We ran HSEsol on alpha-tin monosulfide in Pnma and found that its a-axis length is 11.064 Å, its length of lattice vector b is 3.941 Å and its length of lattice vector c is 4.356 Å. Experimentally, it has a = 11.19, b = 3.98, c = 4.33 Å (295 K, synchrotron powder XRD, on the paper's own axes).
We ran RPBE on B2 YIr in Pm-3m and found that its a-axis length is 3.457 Å. In experiments on it, a = 3.4 Å.
We ran BEEF-vdW on BaMnF4 (barium manganese fluoride) in Cmc2_1 and found that its a-axis length is 4.310 Å, its length of lattice vector b is 15.558 Å and its length of lattice vector c is 6.109 Å. As measured, it has a = 4.237, b = 15.17, c = 6.021 Å (296 K, diffraction, on the paper's own axes).
We ran r²SCAN+rVV10 on C14 TiMn2 and found that its a-axis length is 4.956 Å and its length of lattice vector c is 7.867 Å. As measured, it has a = 4.831, c = 7.939 Å (MgZn2 type, X-ray diffraction).
When Lu5Si3 in P6_3/mcm is calculated with HSE06+D3, the a-axis length is 8.117 Å and the length of lattice vector c is 6.042 Å. Experimentally, it has a = 8.21, c = 6.14 Å (Mn5Si3 type).
We ran DFT-LDA on CdTe (cadmium telluride) and found that its a-axis length is 6.410 Å. Experiment gives it a = 6.48 Å (zincblende, 300 K).
When gamma'-molybdenum monocarbide is calculated with MS2, the a-axis length is 2.992 Å and the length of lattice vector c is 10.678 Å. Experiment gives it a = 2.93, c = 10.97 Å (γ' (Bi)).
When La3Ni in Pnma is calculated with PBE0, the a-axis length is 7.154 Å, the length of lattice vector b is 10.337 Å and the length of lattice vector c is 6.715 Å.
When AgBiP2Se6 in R-3 is calculated with r²SCAN-L, the a-axis length is 6.723 Å and the length of lattice vector c is 41.615 Å. In the lab, AgBiP2Se6 (R-3) shows a = 6.652, c = 39.615 Å (single crystal, 298 K, single-crystal X-ray diffraction).
When elpasolite cesium silver bismuth chloride is calculated with B3LYP, the a-axis length is 11.095 Å. As measured, it has a = 10.751 Å (single crystal, 293 K, single-crystal X-ray diffraction).
We ran GGA-PBEsol on eta-TiNi3 in P63/mmc and found that its a-axis length is 5.037 Å and its length of lattice vector c is 8.212 Å. Measurements on it find a = 5.09, c = 8.29 Å (DO24).
When Mn2O3 in Pbca is calculated with r²SCAN0, the a-axis length is 9.366 Å, the length of lattice vector b is 9.422 Å and the length of lattice vector c is 9.328 Å. As measured, Mn2O3 (Pbca) has a = 9.408, b = 9.449, c = 9.374 Å (2 K, neutron powder diffraction, on the paper's own axes).